DFT results

Within r2SCAN+rVV10, CaAuSb [R3m] is found to have a ΔE_f of -0.85 eV atom⁻¹.

Na4Ca2SnAs4 [Cc] was studied in r2SCAN+rVV10, where its ΔE_f equals -0.81 eV atom⁻¹.

trigonal tetrasodium uranyl tricarbonate was studied in r2SCAN meta-GGA, where its ΔE_f equals -2.16 eV atom⁻¹.

RbCdPuSe3 [Cmcm] was studied in r2SCAN+rVV10, where its ΔE_f equals -1.45 eV atom⁻¹.

MnCuSb2 [Amm2] was studied in r2SCAN meta-GGA, where its ΔE_f equals 0.03 eV atom⁻¹.

Measurements on PtSi (Pnma) find a formation enthalpy of -120 kJ/mol (298.15 K). platinum monosilicide [R-3m] was studied in r2SCAN meta-GGA, where its ΔE_f equals -0.63 eV atom⁻¹.

Within r2SCAN+rVV10, Ga3Cl7 [Pna21] is found to have a ΔE_f of -1.29 eV atom⁻¹.

CaMgCdCl6 [P-31c] was studied in r2SCAN+rVV10, where its ΔE_f equals -2.14 eV atom⁻¹.

Cs2Pm2HfTe6 [C2/m] was studied in r2SCAN+rVV10, where its ΔE_f equals -1.46 eV atom⁻¹.

Within r2SCAN meta-GGA, pliniusite (calcium vanadate fluoride) is found to have a ΔE_f of -3.21 eV atom⁻¹.

Within r2SCAN+rVV10, Cs4Ca3PuCl12 [Im-3m] is found to have a ΔE_f of -2.59 eV atom⁻¹.

Rb2PbHgI6 [P1] was studied in r2SCAN+rVV10, where its ΔE_f equals -0.97 eV atom⁻¹.

Within r2SCAN meta-GGA, TiCu2Si2 [I4/mmm] is found to have a ΔE_f of -0.30 eV atom⁻¹.

Within r2SCAN meta-GGA, HfNbZn4 [F-43m] is found to have a ΔE_f of -0.25 eV atom⁻¹.

Cs2RhBr4F2 [I4/mmm] was studied in r2SCAN+rVV10, where its ΔE_f equals -1.58 eV atom⁻¹.

Within r2SCAN+U, SrNiF4 [Cmcm] is found to have a ΔE_f of -3.23 eV atom⁻¹.

Within r2SCAN meta-GGA, Sr2Pd3Sn [R-3m] is found to have a ΔE_f of -0.72 eV atom⁻¹.

La3NiAl3Si2 [P-62m] was studied in r2SCAN meta-GGA, where its ΔE_f equals -0.63 eV atom⁻¹.

UNpO5 [C2/c] was studied in r2SCAN+U, where its ΔE_f equals -3.33 eV atom⁻¹.

MnInCrO4 [Imma] was studied in r2SCAN+U, where its ΔE_f equals -2.11 eV atom⁻¹.

Within r2SCAN meta-GGA, La4RhAg [F-43m] is found to have a ΔE_f of -0.40 eV atom⁻¹.

Within r2SCAN meta-GGA, RbSrCoH6 [F-43m] is found to have a ΔE_f of -0.42 eV atom⁻¹.

Within r2SCAN meta-GGA, EuRhH5 [P212121] is found to have a ΔE_f of -0.51 eV atom⁻¹.

Within r2SCAN+rVV10, CsInO [Cmce] is found to have a ΔE_f of -1.31 eV atom⁻¹.